Computed values

Compound  Space group  Case  Method  Remark  Result  observed
SrS3  Aea2  (001) surface  DFT-r2SCAN  may be polar  surface formation energy 0.51 J/m2  -
ZrSe2Cl2  C2/m  -  r2SCAN+rVV10  -  ρ_calc 4.28 g cm⁻³; E_hull (compound itself excluded from the hull) -9 meV/atom; cohesive energy per atom 4.39 eV/atom  -
ErMg3Ni8  R3m  (01-15) surface, no spin  DFT-r2SCAN  -  surface formation energy 1.89 J/m2  -
LuWO4  P2/c  -  r2SCAN+U  -  ρ_calc 9.93 g cm⁻³; E_hull (compound itself excluded from the hull) 9 meV/atom  -
ZnGa2GeN4  I-42m  -  r2SCAN+rVV10  -  bulk modulus K 196 GPa  -
palmierite-type Ba3Nb2O8  R-3m  -  DFT-r2SCAN  -  average volume per atom 17.4 A^3/atom  volume = 17.29 Å³/atom (diffraction)
Zr3Te2  I4/mmm  -  r2SCAN+rVV10  -  bulk modulus K 53 GPa  -
BaHf(PO4)2  P-3m1  -  DFT-r2SCAN  -  total magnetic moment per atom 0.00 μ_B/atom  -
CePtSb  F-43m  -  DFT-r2SCAN  -  average volume per atom 25.8 A^3/atom  -
Ba3Bi2O6  I4/mmm  -  DFT-r2SCAN  -  G-modulus 32 GPa; Young modulus 85 GPa  -
Al5As3S3  Pmm2  -  DFT-HSE06  -  calculated minimum direct energy gap 2.30 eV  -
Mg2O(SO4)  C2/m  -  DFT-HSE06  -  calculated minimum direct energy gap 6.51 eV  -